formula & space group & theory & remark & result & observed \\
\hline
SrMo$_{2}$O$_{12}$P$_{2}$ & P2$_{1}$/c & r2SCAN & - & lattice thermal conductivity along a at 300 K by the Boltzmann equation in r2SCAN 2.87 W/(m K); lattice thermal conductivity along b at 300 K by the Boltzmann equation in r2SCAN 1.39 W/(m K); lattice thermal conductivity along c at 300 K by the Boltzmann equation in r2SCAN 1.64 W/(m K); free path beyond which half of the heat is carried at 300 K by the Boltzmann equation in r2SCAN 10.4 nm; mean lattice thermal conductivity with one isotope of each element at 300 K by the Boltzmann equation in r2SCAN 1.96 W/(m K); share of the heat-carrying phonons' scattering that is by four-phonon collisions at 300 K by the Boltzmann equation in r2SCAN 12.4 % & - \\
La$_{2}$SiO$_{5}$ & P2$_{1}$/c & r2SCAN & - & lattice thermal conductivity along a at 300 K by the Boltzmann equation in r2SCAN 3.03 W/(m K); lattice thermal conductivity along b at 300 K by the Boltzmann equation in r2SCAN 2.65 W/(m K); lattice thermal conductivity along c at 300 K by the Boltzmann equation in r2SCAN 3.45 W/(m K); free path beyond which half of the heat is carried at 300 K by the Boltzmann equation in r2SCAN 33.2 nm; mean lattice thermal conductivity with one isotope of each element at 300 K by the Boltzmann equation in r2SCAN 3.10 W/(m K); share of the heat-carrying phonons' scattering that is by four-phonon collisions at 300 K by the Boltzmann equation in r2SCAN 4.9 % & - \\
MgBeSn2As4 & I-4 & r²SCAN+rVV10 & - & lattice thermal conductivity along a at 300 K by the Boltzmann equation in r2SCAN 16.46 W/(m K); lattice thermal conductivity along b at 300 K by the Boltzmann equation in r2SCAN 16.46 W/(m K); lattice thermal conductivity along c at 300 K by the Boltzmann equation in r2SCAN 14.95 W/(m K); free path beyond which half of the heat is carried at 300 K by the Boltzmann equation in r2SCAN 209.5 nm; mean lattice thermal conductivity with one isotope of each element at 300 K by the Boltzmann equation in r2SCAN 16.57 W/(m K); share of the heat-carrying phonons' scattering that is by four-phonon collisions at 300 K by the Boltzmann equation in r2SCAN 9.0 % & - \\
ErOBr & P4/nmm & r²SCAN+rVV10 & - & lattice thermal conductivity along a at 300 K by the Boltzmann equation in r2SCAN 9.58 W/(m K); lattice thermal conductivity along b at 300 K by the Boltzmann equation in r2SCAN 9.58 W/(m K); lattice thermal conductivity along c at 300 K by the Boltzmann equation in r2SCAN 0.90 W/(m K); free path beyond which half of the heat is carried at 300 K by the Boltzmann equation in r2SCAN 14.4 nm; mean lattice thermal conductivity with one isotope of each element at 300 K by the Boltzmann equation in r2SCAN 6.75 W/(m K); share of the heat-carrying phonons' scattering that is by four-phonon collisions at 300 K by the Boltzmann equation in r2SCAN 13.7 % & - \\
MgSn2O5 & Cmcm & r2SCAN & - & lattice thermal conductivity along a at 300 K by the Boltzmann equation in r2SCAN 11.49 W/(m K); lattice thermal conductivity along b at 300 K by the Boltzmann equation in r2SCAN 10.02 W/(m K); lattice thermal conductivity along c at 300 K by the Boltzmann equation in r2SCAN 11.69 W/(m K); free path beyond which half of the heat is carried at 300 K by the Boltzmann equation in r2SCAN 99.6 nm; mean lattice thermal conductivity with one isotope of each element at 300 K by the Boltzmann equation in r2SCAN 11.19 W/(m K); share of the heat-carrying phonons' scattering that is by four-phonon collisions at 300 K by the Boltzmann equation in r2SCAN 10.2 % & - \\
B3 MgS & - & r²SCAN+rVV10 & - & lattice thermal conductivity along a at 300 K by the Boltzmann equation in r2SCAN 41.91 W/(m K); lattice thermal conductivity along b at 300 K by the Boltzmann equation in r2SCAN 41.91 W/(m K); lattice thermal conductivity along c at 300 K by the Boltzmann equation in r2SCAN 41.91 W/(m K); free path beyond which half of the heat is carried at 300 K by the Boltzmann equation in r2SCAN 61.8 nm; mean lattice thermal conductivity with one isotope of each element at 300 K by the Boltzmann equation in r2SCAN 44.27 W/(m K); share of the heat-carrying phonons' scattering that is by four-phonon collisions at 300 K by the Boltzmann equation in r2SCAN 12.0 % & - \\
Ti$_{6}$BaO$_{13}$ & P$\bar{1}$ & r2SCAN & - & lattice thermal conductivity along a at 300 K by the Boltzmann equation in r2SCAN 2.34 W/(m K); lattice thermal conductivity along b at 300 K by the Boltzmann equation in r2SCAN 2.35 W/(m K); lattice thermal conductivity along c at 300 K by the Boltzmann equation in r2SCAN 2.15 W/(m K); free path beyond which half of the heat is carried at 300 K by the Boltzmann equation in r2SCAN 26.6 nm; mean lattice thermal conductivity with one isotope of each element at 300 K by the Boltzmann equation in r2SCAN 2.34 W/(m K); share of the heat-carrying phonons' scattering that is by four-phonon collisions at 300 K by the Boltzmann equation in r2SCAN 5.7 % & - \\
SnZr$_{3}$O$_{8}$ & P$\bar{4}$3m & r2SCAN & - & lattice thermal conductivity along a at 300 K by the Boltzmann equation in r2SCAN 4.17 W/(m K); lattice thermal conductivity along b at 300 K by the Boltzmann equation in r2SCAN 4.17 W/(m K); lattice thermal conductivity along c at 300 K by the Boltzmann equation in r2SCAN 4.17 W/(m K); free path beyond which half of the heat is carried at 300 K by the Boltzmann equation in r2SCAN 6.3 nm; mean lattice thermal conductivity with one isotope of each element at 300 K by the Boltzmann equation in r2SCAN 4.19 W/(m K); share of the heat-carrying phonons' scattering that is by four-phonon collisions at 300 K by the Boltzmann equation in r2SCAN 11.3 % & - \\
CaIn2O4 & Fd-3m & r2SCAN & - & lattice thermal conductivity along a at 300 K by the Boltzmann equation in r2SCAN 14.71 W/(m K); lattice thermal conductivity along b at 300 K by the Boltzmann equation in r2SCAN 14.71 W/(m K); lattice thermal conductivity along c at 300 K by the Boltzmann equation in r2SCAN 14.71 W/(m K); free path beyond which half of the heat is carried at 300 K by the Boltzmann equation in r2SCAN 145.3 nm; mean lattice thermal conductivity with one isotope of each element at 300 K by the Boltzmann equation in r2SCAN 14.77 W/(m K); share of the heat-carrying phonons' scattering that is by four-phonon collisions at 300 K by the Boltzmann equation in r2SCAN 3.3 % & - \\
ordered Ga$_{0.875}$Al$_{0.125}$As & F$\bar{4}$3m & r2SCAN & - & lattice thermal conductivity along a at 300 K by the Boltzmann equation in r2SCAN 33.46 W/(m K); lattice thermal conductivity along b at 300 K by the Boltzmann equation in r2SCAN 33.46 W/(m K); lattice thermal conductivity along c at 300 K by the Boltzmann equation in r2SCAN 33.46 W/(m K); free path beyond which half of the heat is carried at 300 K by the Boltzmann equation in r2SCAN 322.8 nm; mean lattice thermal conductivity with one isotope of each element at 300 K by the Boltzmann equation in r2SCAN 34.10 W/(m K); share of the heat-carrying phonons' scattering that is by four-phonon collisions at 300 K by the Boltzmann equation in r2SCAN 9.0 % & - \\
FeCd$_{2}$SbO$_{6}$ & R3 & r2SCAN & without scattering by spins & lattice thermal conductivity along a at 300 K by the Boltzmann equation in r2SCAN 6.17 W/(m K); lattice thermal conductivity along b at 300 K by the Boltzmann equation in r2SCAN 6.17 W/(m K); lattice thermal conductivity along c at 300 K by the Boltzmann equation in r2SCAN 5.35 W/(m K); mean lattice thermal conductivity with one isotope of each element at 300 K by the Boltzmann equation in r2SCAN 5.95 W/(m K); lattice thermal conductivity in its best direction at 300 K by the Boltzmann equation in r2SCAN 6.17 W/(m K) & - \\
Ca2Al2O5 & Ima2 & r2SCAN & - & lattice thermal conductivity along a at 300 K by the Boltzmann equation in r2SCAN 4.62 W/(m K); lattice thermal conductivity along b at 300 K by the Boltzmann equation in r2SCAN 5.38 W/(m K); lattice thermal conductivity along c at 300 K by the Boltzmann equation in r2SCAN 6.20 W/(m K); free path beyond which half of the heat is carried at 300 K by the Boltzmann equation in r2SCAN 32.1 nm; mean lattice thermal conductivity with one isotope of each element at 300 K by the Boltzmann equation in r2SCAN 5.41 W/(m K); share of the heat-carrying phonons' scattering that is by four-phonon collisions at 300 K by the Boltzmann equation in r2SCAN 11.1 % & - \\
HfZn$_{2}$O$_{4}$ & C2/m & r2SCAN & - & lattice thermal conductivity along a at 300 K by the Boltzmann equation in r2SCAN 8.44 W/(m K); lattice thermal conductivity along b at 300 K by the Boltzmann equation in r2SCAN 16.76 W/(m K); lattice thermal conductivity along c at 300 K by the Boltzmann equation in r2SCAN 12.33 W/(m K); free path beyond which half of the heat is carried at 300 K by the Boltzmann equation in r2SCAN 74.1 nm; mean lattice thermal conductivity with one isotope of each element at 300 K by the Boltzmann equation in r2SCAN 12.54 W/(m K); share of the heat-carrying phonons' scattering that is by four-phonon collisions at 300 K by the Boltzmann equation in r2SCAN 7.7 % & - \\
V$_{2}$Mg$_{3}$O$_{8}$ & Cmce & r2SCAN & - & lattice thermal conductivity along a at 300 K by the Boltzmann equation in r2SCAN 9.27 W/(m K); lattice thermal conductivity along b at 300 K by the Boltzmann equation in r2SCAN 8.65 W/(m K); lattice thermal conductivity along c at 300 K by the Boltzmann equation in r2SCAN 10.59 W/(m K); free path beyond which half of the heat is carried at 300 K by the Boltzmann equation in r2SCAN 50.9 nm; mean lattice thermal conductivity with one isotope of each element at 300 K by the Boltzmann equation in r2SCAN 9.55 W/(m K); share of the heat-carrying phonons' scattering that is by four-phonon collisions at 300 K by the Boltzmann equation in r2SCAN 3.4 % & - \\
MoLa$_{6}$O$_{12}$ & R$\bar{3}$ & r2SCAN & - & lattice thermal conductivity along a at 300 K by the Boltzmann equation in r2SCAN 2.73 W/(m K); lattice thermal conductivity along b at 300 K by the Boltzmann equation in r2SCAN 2.73 W/(m K); lattice thermal conductivity along c at 300 K by the Boltzmann equation in r2SCAN 3.42 W/(m K); free path beyond which half of the heat is carried at 300 K by the Boltzmann equation in r2SCAN 38.1 nm; mean lattice thermal conductivity with one isotope of each element at 300 K by the Boltzmann equation in r2SCAN 2.96 W/(m K); share of the heat-carrying phonons' scattering that is by four-phonon collisions at 300 K by the Boltzmann equation in r2SCAN 6.3 % & - \\
CaFe2O4-type Y$_{2}$SrO$_{4}$ & - & r2SCAN & - & lattice thermal conductivity along a at 300 K by the Boltzmann equation in r2SCAN 3.11 W/(m K); lattice thermal conductivity along b at 300 K by the Boltzmann equation in r2SCAN 7.13 W/(m K); lattice thermal conductivity along c at 300 K by the Boltzmann equation in r2SCAN 2.87 W/(m K); free path beyond which half of the heat is carried at 300 K by the Boltzmann equation in r2SCAN 20.1 nm; mean lattice thermal conductivity with one isotope of each element at 300 K by the Boltzmann equation in r2SCAN 4.38 W/(m K); share of the heat-carrying phonons' scattering that is by four-phonon collisions at 300 K by the Boltzmann equation in r2SCAN 11.5 % & thermal conductivity = 7.6 W/(m K) (polycrystal, 300 K, 98.8% dense, laser flash), thermal conductivity = 7.6 W/(m K) (polycrystal, 99% dense, 300 K, laser flash with DSC heat capacity) \\
GaSrGeH & P3m1 & r²SCAN+rVV10 & - & lattice thermal conductivity along a at 300 K by the Boltzmann equation in r2SCAN 10.81 W/(m K); lattice thermal conductivity along b at 300 K by the Boltzmann equation in r2SCAN 10.81 W/(m K); lattice thermal conductivity along c at 300 K by the Boltzmann equation in r2SCAN 6.67 W/(m K); free path beyond which half of the heat is carried at 300 K by the Boltzmann equation in r2SCAN 30.6 nm; mean lattice thermal conductivity with one isotope of each element at 300 K by the Boltzmann equation in r2SCAN 9.74 W/(m K); share of the heat-carrying phonons' scattering that is by four-phonon collisions at 300 K by the Boltzmann equation in r2SCAN 8.6 % & - \\
InZnAsTe & R3m & r2SCAN & - & lattice thermal conductivity along a at 300 K by the Boltzmann equation in r2SCAN 12.58 W/(m K); lattice thermal conductivity along b at 300 K by the Boltzmann equation in r2SCAN 12.58 W/(m K); lattice thermal conductivity along c at 300 K by the Boltzmann equation in r2SCAN 10.14 W/(m K); free path beyond which half of the heat is carried at 300 K by the Boltzmann equation in r2SCAN 184.6 nm; mean lattice thermal conductivity with one isotope of each element at 300 K by the Boltzmann equation in r2SCAN 11.95 W/(m K); share of the heat-carrying phonons' scattering that is by four-phonon collisions at 300 K by the Boltzmann equation in r2SCAN 13.7 % & - \\
ordered MgSn$_{0.5}$Si$_{0.5}$As$_{2}$ & I$\bar{4}$ & r2SCAN & - & lattice thermal conductivity along a at 300 K by the Boltzmann equation in r2SCAN 14.44 W/(m K); lattice thermal conductivity along b at 300 K by the Boltzmann equation in r2SCAN 14.44 W/(m K); lattice thermal conductivity along c at 300 K by the Boltzmann equation in r2SCAN 14.51 W/(m K); free path beyond which half of the heat is carried at 300 K by the Boltzmann equation in r2SCAN 230.3 nm; mean lattice thermal conductivity with one isotope of each element at 300 K by the Boltzmann equation in r2SCAN 14.77 W/(m K); share of the heat-carrying phonons' scattering that is by four-phonon collisions at 300 K by the Boltzmann equation in r2SCAN 9.2 % & - \\
ordered CdSn$_{0.5}$Ge$_{0.5}$P$_{2}$ & I$\bar{4}$ & r²SCAN+rVV10 & - & lattice thermal conductivity along a at 300 K by the Boltzmann equation in r2SCAN 13.70 W/(m K); lattice thermal conductivity along b at 300 K by the Boltzmann equation in r2SCAN 13.70 W/(m K); lattice thermal conductivity along c at 300 K by the Boltzmann equation in r2SCAN 12.33 W/(m K); free path beyond which half of the heat is carried at 300 K by the Boltzmann equation in r2SCAN 308.1 nm; mean lattice thermal conductivity with one isotope of each element at 300 K by the Boltzmann equation in r2SCAN 13.83 W/(m K); share of the heat-carrying phonons' scattering that is by four-phonon collisions at 300 K by the Boltzmann equation in r2SCAN 16.2 % & - \\
Cd$_{4}$GeSe$_{6}$ & Cc & r2SCAN & - & lattice thermal conductivity along a at 300 K by the Boltzmann equation in r2SCAN 1.02 W/(m K); lattice thermal conductivity along b at 300 K by the Boltzmann equation in r2SCAN 0.86 W/(m K); lattice thermal conductivity along c at 300 K by the Boltzmann equation in r2SCAN 1.02 W/(m K); free path beyond which half of the heat is carried at 300 K by the Boltzmann equation in r2SCAN 69.2 nm; mean lattice thermal conductivity with one isotope of each element at 300 K by the Boltzmann equation in r2SCAN 0.97 W/(m K); share of the heat-carrying phonons' scattering that is by four-phonon collisions at 300 K by the Boltzmann equation in r2SCAN 20.9 % & - \\
AcN & P6$_{3}$mc & r²SCAN+rVV10 & - & lattice thermal conductivity along a at 300 K by the Boltzmann equation in r2SCAN 19.93 W/(m K); lattice thermal conductivity along b at 300 K by the Boltzmann equation in r2SCAN 19.93 W/(m K); lattice thermal conductivity along c at 300 K by the Boltzmann equation in r2SCAN 26.71 W/(m K); free path beyond which half of the heat is carried at 300 K by the Boltzmann equation in r2SCAN 49.5 nm; mean lattice thermal conductivity with one isotope of each element at 300 K by the Boltzmann equation in r2SCAN 22.21 W/(m K); share of the heat-carrying phonons' scattering that is by four-phonon collisions at 300 K by the Boltzmann equation in r2SCAN 5.2 % & - \\
NbCrO$_{4}$ & C2/m & r2SCAN & without scattering by spins & lattice thermal conductivity along a at 300 K by the Boltzmann equation in r2SCAN 17.98 W/(m K); lattice thermal conductivity along b at 300 K by the Boltzmann equation in r2SCAN 27.55 W/(m K); lattice thermal conductivity along c at 300 K by the Boltzmann equation in r2SCAN 18.06 W/(m K); mean lattice thermal conductivity with one isotope of each element at 300 K by the Boltzmann equation in r2SCAN 21.11 W/(m K); lattice thermal conductivity in its best direction at 300 K by the Boltzmann equation in r2SCAN 27.55 W/(m K) & - \\
SnScH & P$\bar{6}$m2 & r2SCAN & without scattering by electrons; metallic, and in good metals electrons carry most of the heat; the lattice part leaves out scattering by electrons, so may be too high & lattice thermal conductivity along a at 300 K by the Boltzmann equation in r2SCAN 7.69 W/(m K); lattice thermal conductivity along b at 300 K by the Boltzmann equation in r2SCAN 7.69 W/(m K); lattice thermal conductivity along c at 300 K by the Boltzmann equation in r2SCAN 6.59 W/(m K); mean lattice thermal conductivity with one isotope of each element at 300 K by the Boltzmann equation in r2SCAN 7.42 W/(m K); lattice thermal conductivity in its best direction at 300 K by the Boltzmann equation in r2SCAN 7.69 W/(m K) & - \\